Calculated properties

crystal  space group  system  method  remark  result  expt.
ordered GeSe0.75Te0.25  -  Ge-site Li (next to 2 Se and 1 Te) in a sheet, 1 in 16  DFT (PBEsol)  doubtful  vacuum work function 4.35 eV  -
Ga10AlSbP12  P1  -  DFT (PBEsol)  -  excess enthalpy over a mechanical mixture of Cm Ga5AlP6 and Cm Ga5SbP6 12.42 meV per atom  -
W2MoS3Se3  -  freestanding sheet  DFT (PBE)  doubtful  CBM depth below vacuum 3.69 eV  -
ZrS2  -  neutral S vacancy in a sheet, 36-atom cell  DFT (PBE)  -  total spin moment m_s of the cell 0.000 μ_B; highest spin magnetic moment among all atomic sites 0.000 μ_B  -
alpha-lead difluoride(001) surface  Pnma, orthorhombic  11.5 Å film  HSE06 hybrid DFT  -  ionization potential (IP) 7.47 eV  -
WSSe  P-3m1, trigonal  freestanding sheet, 3 layers  r2SCAN meta-GGA  -  computed E_g (direct) 1.787 eV  WSSe (alloy, P63/mmc): optical gap 1.77 eV (1 layer, micro-photoluminescence peak)
CoPtSi2(010) surface  Pmc2_1, orthorhombic  5.9 Å film  PW91  -  density of states N(E) averaged over approximately E_F ± 0.2 eV 0.472 states/eV per atom  -
LuH3O3  P6_3, hexagonal  Lu-site Ca, 1 in 4  r2SCAN meta-GGA  -  computed largest energy gap near the Fermi level 4.597 eV; computed gap between the highest occupied and lowest unoccupied levels 0.000 eV  -
ordered Al1.5Ga0.5O3  R3, rhombohedral  -  SevenNet-0 (machine-learned potential)  -  cell volume per atom 9.1 Å3/atom  -
AlVSe2Te2  Pm, monoclinic  -  PBE+D3(BJ)  -  total magnetic moment per atom 0.17 μ_B/atom  -
BiRuO3(11-20) surface  R3c, rhombohedral  11.6 Å film  RPBE  doubtful: it includes the strain energy of another functional's geometry  surface energy per unit area 0.77 J/m2  -
zinc-blende copper(II) oxide  -  O-site N, 25% N  DFT (PBEsol)  -  density of states N(E) averaged over approximately E_F ± 0.4 eV 0.763 states/eV per atom  -
zinc-blende Si0.5Ge0.5(110) surface  -  4.0 Å film, hydrogen-capped  DFT (PBE)  -  nucleus-to-nucleus film thickness excluding hydrogen atoms 1.928 Å; minimum interatomic distance excluding H atoms 2.404 Å  -
ordered Mg0.5Cd0.5S0.5Te0.5(11-20) surface  P3m1, trigonal  6.5 Å film  PBEsol+D3(BJ)  -  computed E_gap 2.07 eV  -
SnGeSi4N8  Pm  C substituting for N (site 3 of 8), 1 in 16  SCAN  -  total spin moment m_s of the cell 1 μ_B; highest spin magnetic moment among all atomic sites 0.393 μ_B  -
GaN  -  (110) film, about 8 Å thick, with In for the outermost Ga  DFT (PBE)  -  average nearest-neighbour interatomic distance 1.983 Å; separation of the outermost nuclei along the surface normal 6.871 Å; separation between a replacement atom and the closest atom in the rest of the thin film 2.073 Å  -
HfSTe  -  Te-site Bi in a sheet, 25% Bi  r2SCAN meta-GGA  -  density of states N(E) averaged over approximately E_F ± 0.4 eV 0.274 states/eV per atom  -
ordered LaAu3Sn0.5Si0.5Al  C2/m, monoclinic  -  DFT (PBE)  -  mean interatomic distance between silicon and its 8 nearest neighbouring atoms 2.803 Å; mean interatomic distance between tin and its 8 nearest neighbouring atoms 2.905 Å  -
corundum-type titanium sesquioxide(0001) surface  -  4.6 Å film  DFT (PBE)  doubtful: it includes the strain energy of another functional's geometry  surface energy per unit area 1.10 J/m2  -
TiNiSi  F-43m  (110) surface, 9.9 Å film  DFT (PBE)  -  ionization potential (IP) 4.12 eV  -
indium(III) phosphide  -  thin film exposing the (110) face, about 8 Å thick, with As for the outermost P  DFT (PBE)  -  average nearest-neighbour interatomic distance 2.575 Å; separation of the outermost nuclei along the surface normal 7.109 Å; separation between a replacement atom and the closest atom in the rest of the thin film 2.624 Å  -
CsRbSe(100) surface  P4/nmm, tetragonal  5.7 Å film  DFT (PBEsol)  -  average nearest-neighbour interatomic distance 3.365 Å; z_max − z_min of the slab's atomic positions 3.267 Å; minimum distance between any two atoms 3.296 Å  -
SrCaAu4O8  I-4  -  MACE-MPA-0 (machine-learned potential)  -  ΔE_f -1.20 eV/atom  -
aluminium oxide  R3m, rhombohedral  -  DFT (PBEsol)  -  mean clamped-ion dielectric constant 3.294; static refractive index n(0) averaged over directions 1.815; extraordinary minus ordinary refractive index -0.037  Al2O3 (corundum, R-3c): refractive index 1.77 (298 K), size of the birefringence 0.008 (single crystal, visible); Al2O3 (sapphire, R-3c): electronic permittivity 3.071 (single crystal, extrapolated from visible refractive index, refractive index dispersion)